Simulation summary

When Zn substituting for Ag (6-fold site) in Ag2PbO2 [C2/c] (12.5% Zn) is calculated with PBE, the lattice constant a is 8.755 Å, the lattice constant b is 9.178 Å, the lattice constant c is 6.245 Å, the mean distance from the doped site to its 2 nearest neighbours is 1.882 Å and the change in volume per atom is -0.449 %.
We ran PBE on BiO3Sc [R3c] and found that its volume is 14.1 Å³ per atom. Experimentally, BiO3Sc (C2) has a volume of 13.73 Å³/atom (diffraction).
We ran r2SCAN on C2NbTi [R-3m] and found that its density of states within about 0.4 eV of the Fermi level is 0.305 states/eV per atom.
When O6Sr2TaTi [Fm-3m] is calculated with PBEsol, the volume is 12.5 Å³ per atom.
When AlInMgO4 [R3m] is calculated with PBEsol, the lowest optical phonon at the zone centre (negative if imaginary) is 118.1 cm⁻¹, the mean electronic relative permittivity is 3.642, the long-wavelength refractive index (mean over directions) is 1.908 and the birefringence (extraordinary less ordinary index) is -0.092.
When O incorporated on the N sublattice (site 3 of 3) in Hf2N5Zr3 [R-3m] (20% O-doped) is calculated with PBEsol, the density of states within about 0.4 eV of the Fermi level is 0.332 states/eV per atom.
When O6SnSr2Zr [I4/m] is calculated with rigid-ion Morse (force field) (remark: without LO-TO splitting), the top optical phonon is 903 cm⁻¹.
We ran LDA on a (110)-oriented surface of CdO2Pd [Pmna] (thickness t = 7.0 Å) and found that its ionization potential is 5.61 eV.